DFT results

GaInN$_2$ [R$\bar{3}$m], (10$\bar{1}$0) face, film thickness 5.4 Å by DFT-LDA (remark: doubtful: it includes the strain energy of another functional's geometry) => specific surface energy 2.14 J/m2
As$_3$Ga$_2$In [Cmc2$_1$], (110) face, film thickness 8.0 Å by PBE+D3(BJ) => computed min. direct gap 1.340 eV
Nb$_2$S$_5$Se$_3$W$_2$ [P3m1], As$_\text{S}$ (site 1 of 5), substituted fraction x = 1/15 by r2SCAN meta-GGA (remark: doubtful: it includes the strain energy of another functional's geometry) => substitution energy 2.23 eV
AlGaIn2O6 [Cm, No. 8] by DFT (PBE) (remark: doubtful: it includes the strain energy of another functional's geometry) => E$_{mix}$ (ref. Ga$_3$AlO$_6$ and In$_3$AlO$_6$, both Cm) 16.25 meV per atom
HfS$_4$Sn [Imma] by DFT (PBE) => cell length a 7.334 Å, unit-cell parameter b 7.428 Å, c-axis length 10.61 Å
MgSb$_2$ [P2$_1$/m] by DFT (PBEsol) => softest optical mode frequency at q = 0 (negative if unstable) 47.77 cm^-1
Sn4S5Se3 [P1], neutral S vacancy (site 5 of 5), 24-atom cell by PBE+D3(BJ) => mean outward NN displacement Δr around the defect 0.020 Å, displacement d$_{max}$ of the most displaced host atom 0.714 Å
Na$_4$SSb$_4$Se$_7$ [R3m] by r2SCAN+D3(BJ) (remark: doubtful) => hole effective mass (harmonic mean over directions) 0.622 m0
half-Heusler AuMgSn, neutral V$_\text{Sn}$, 24-atom host supercell by DFT (PBEsol) (remark: doubtful) => mean density of states in a window of roughly ±0.4 eV centred on E$_F$ 0.351 states/eV per atom
InLuNiZn [F$\bar{4}$3m] by DFT (PBE) => mean density of states in a window of roughly ±0.2 eV centred on E$_F$ 0.461 states/eV per atom, Fermi velocity averaged over the Fermi surface 5.090 10⁵ m/s
GaInPSb [Cm] by DFT (PBE) (remark: doubtful: it includes the strain energy of another functional's geometry) => heat of formation -0.14 eV per atom
C$_5$PbSi$_4$ [R3m] by PBE+D3(BJ) => computed occupied-unoccupied gap 0.111 eV
Co (cobalt), thin film exposing the (111) face, approximately 10 Å thick, with Fe on the outermost Co sites by DFT-LDA => magnetic moment per atom 1.78 μB per atom
Dy$_2$NbO$_8$Ta [P2] by MACE-MPA-0 (machine-learned potential) => heat of formation -3.37 eV per atom
RbKSeBr3Cl3 [R3m] by SevenNet-l3i5 (machine-learned potential) (remark: doubtful: it includes the strain energy of another functional's geometry) => E$_{mix}$ (ref. K$_2$SeBr$_3$Cl$_3$ and Rb$_2$SeBr$_3$Cl$_3$, both R$\bar{3}$m) 0.847 meV per atom
InGaS2 [Pmn21], (100) surface, 7.6 Å film by HSEsol => IP 6.26 eV
SSeSi [P3m1] by PBE+D3 => computed widest band gap in the vicinity of the Fermi level 0.624 eV, computed occupied-unoccupied gap 0.624 eV
InS (indium monosulfide) [C2/m], 2D sheet, 3-layer slab by PBEsol+D3 => computed min. direct gap 1.762 eV; vs expt.: bulk InS (orthorhombic, Pnnm): smallest direct gap 2.58 eV (single crystal, 10 K, optical absorption)
As$_2$In$_6$PSb$_3$ [P31m] by RPBE+D3 => average volume per atom 32.1 Å³ per atom
IrCoGeSi [P21], (001) surface, 9.6 Å film by optB88-vdW => work function Φ 4.50 eV
epsilon-Ag3Sn [Pmmn], (001) surface, 5.3 Å film by DFT (PBE) => work function Φ 4.33 eV
HfSSe, 2D sheet by DFT (PBEsol) => IP 5.61 eV
ZrNCl (zirconium nitride chloride) [R$\bar{3}$m], neutral Cl$_\text{i}$, 24-atom simulation cell, with respect to the elemental phases by DFT-LDA (remark: doubtful: it includes the strain energy of another functional's geometry) => E$_f$ 2.02 eV
Pd$_3$Zn [P6$_3$/mmc], (0001) face, film thickness 6.8 Å by DFT (PBE) => specific surface energy 1.22 J/m2
W3SeS5, sheet by r2SCAN meta-GGA (remark: doubtful) => E$_{vac}$ − E$_{CBM}$ 3.59 eV
Si3C2Ge [C2221], (110) surface, 9.1 Å film by DFT (PBE) => IP 4.63 eV
TaSnS3Se [Pm], sheet, 2 layers by DFT-LDA => mean density of states in a window of roughly ±0.2 eV centred on E$_F$ 0.373 states/eV per atom
β-cesium chloride, (110) face, film thickness 17.5 Å by HSE06+D3(BJ) => IP 6.41 eV; vs expt.: CsCl (Pm-3m): ionisation energy 7.71 eV (photoelectric threshold)
C (carbon) [R$\bar{3}$m], 2D sheet, 3-layer slab by DFT (PBE) => work function Φ 4.48 eV; vs expt.: C (graphene, P63/mmc): work function 4.34 eV (monolayer, film)
CdMg$_2$O$_3$ [C2/m] by DFT (PBEsol) => cell length a 13.59 Å, unit-cell parameter b 3.096 Å, c-axis length 6.262 Å, β (conventional cell) 103.8 °
AuPd, thin film exposing the (11$\bar{2}$0) face, approximately 7 Å thick, {110} in cubic notation by DFT (PBE) => cell length a 4.933 Å, unit-cell parameter b 4.975 Å, average nearest-neighbour interatomic distance 2.782 Å, out-of-plane distance between the outermost atoms 5.741 Å
rock-salt lanthanum antimonide, (110) face, film thickness 9.1 Å by DFT (PBEsol) => work function Φ 3.57 eV